Computed values

With hybrid DFT (HSE06), we obtain for SnTa2TiO8 in P2/m, #10 (7.5 GPa) a net magnetization of 0.17 μB/atom.
Calculations on Mg2GeS4 in P-3m1, #164 with hybrid DFT (HSE06) (remark: doubtful: it includes the strain energy of another functional's geometry) yield a ΔEf of -1.06 eV/atom.
With DFT (PBEsol), we obtain for Sr2Ni6Sn in C2/m, #12 (uniaxial [100] strain of +1%, laterally clamped) a computed energy band gap of 0.00 eV.
Calculations on y-yttrium disilicate (under biaxial strain of +1% in the (010) plane) with DFT (PBEsol) (remark: doubtful) yield a harmonic mean of the directional hole effective masses of 4.579 m0.
Calculations on Au2CuSb in P4/mmm, #123 with DFT-LDA yield a near-Fermi-level density of states (DOS, window half-width ≈ 0.2 eV) of 0.340 states/eV per atom and a mean Fermi velocity ⟨vF⟩ of 7.801 10⁵ m/s.
Calculations on Mo2Ni in I4/mcm (-1.6% biaxial strain in the (001) plane) with SOGGA yield a computed energy band gap of 0.00 eV.
With DFT (r2SCAN), we obtain for UPtGe in P-62m, #189 (remark: doubtful) a ΔEf of -0.73 eV/atom.
Calculations on LiNi2Al in P4/mmm, #123 (using the MgNi2Al cell parameters) with DFT (PBEsol) yield a near-Fermi-level density of states (DOS, window half-width ≈ 0.2 eV) of 0.469 states/eV per atom and a mean Fermi velocity ⟨vF⟩ of 4.845 10⁵ m/s.
Calculations on SiSe2 in C2 with TM yield a volume per atom of 31.0 Å³/atom. Experimentally, SiSe2 (Ibam) has a volume of 28.25 Å³/atom (diffraction).
Calculations on Pt2Si in Fm-3m with optB86b-vdW yield a volume per atom of 15.6 Å³/atom. In experiments on Pt2Si (I4/mmm), the volume is 15.49 Å³/atom (diffraction).
Calculations on Cd8Se5STe2 in F222, #22 with PET-MAD-S 1.6 (machine-learned potential) yield a ΔEf of -0.58 eV/atom.
Calculations on MnFe2Ga in P4/mmm, #123 with PET-OMat-S (machine-learned potential) (remark: not the ground state) yield a ΔEf of -0.09 eV/atom.